* Sr2RuBiO6 (Fm-3m, No. 225): DFT (PBEsol) volume 14.6 Å³ per atom
* La2AsSb (Imma): DFT (PBEsol) volume 31.0 Å³ per atom
* Cr3Co (Pm-3n, No. 223), uniaxial strain ε = +0.8% along [001]: MEAM (force field) volume 12.3 Å³ per atom
* AgCd2GaS4 (Pmn21, No. 31), uniaxial strain ε = -3.6% along [001]: DFT (PBEsol) volume 22.6 Å³ per atom [measured: unstrained AgCd2GaS4 (Pmn21): volume 23.30 Å³/atom (293 K, diffraction)]
* LaClAt2 (R3m, No. 160), +2% (0001) biaxial strain: HSE06+D3 volume 40.8 Å³ per atom
* LaO2 (Fm-3m, No. 225): r2SCAN-L volume 15.7 Å³ per atom
* Au3Ag4 (Immm), +2.25% uniaxial strain along [100]: DFT (PBEsol) volume 16.8 Å³ per atom
* C6Br4O6Ru2 (C2/m, No. 12): rVV10 volume 19.3 Å³ per atom
* K2PbHfSe4 (P2/m, No. 10): HSE06 hybrid DFT volume 28.9 Å³ per atom
* Hf3Pb (Cmcm): SevenNet-0 (machine-learned potential) (remark: doubtful) volume 22.5 Å³ per atom
* Mo3GeSi5 (I4mm), -1% biaxial strain in the (110) plane: r2SCAN meta-GGA volume 13.4 Å³ per atom
* Y4AuAsSe2 (P-1, No. 2): r2SCAN meta-GGA volume 24.6 Å³ per atom
* C3H3P7S3 (P-1): rev-vdW-DF2 volume 16.7 Å³ per atom
* HgMn3Se3Te (P3m1, No. 156), NM calculation: DFT (PBEsol) volume 21.2 Å³ per atom
* UCo4Sn (F-43m, No. 216): DFT (PBEsol) volume 13.4 Å³ per atom
* Cd3Zn2S5 (I-4m2, No. 119): Stillinger-Weber (force field) volume 22.7 Å³ per atom
* cadmium germanium diphosphide (Amm2, No. 38): DFT (PBEsol) volume 22.7 Å³ per atom [measured: CdGeP2 (I-42d): volume 22.15 Å³/atom (diffraction)]
* KTaO3 (Pnma), at 3 GPa: r2SCAN meta-GGA volume 14.6 Å³ per atom [measured: KTaO3 (Pm-3m) at ambient pressure: volume 12.69 Å³/atom (298 K, diffraction)]
* Mn2AgSnS4 (I-4, No. 82): MACE-MPA-0 (machine-learned potential) volume 23.8 Å³ per atom
* AgHg2GaS4 (I-42m): HSE06 hybrid DFT volume 23.9 Å³ per atom
* BaCuZn2 (R-3m): vdW-DF-C09 volume 22.4 Å³ per atom
* Mg3S2Te (P-3m1, No. 164): CHGNet 0.3.0 (machine-learned potential) volume 20.7 Å³ per atom
* Y4Au3Sb (I4/mmm, No. 139): HSE12s volume 24.3 Å³ per atom
* Ti2PdNiSi4 (Pm, No. 6), uniaxial strain ε = -3.6% along [010]: r2SCAN meta-GGA volume 13.7 Å³ per atom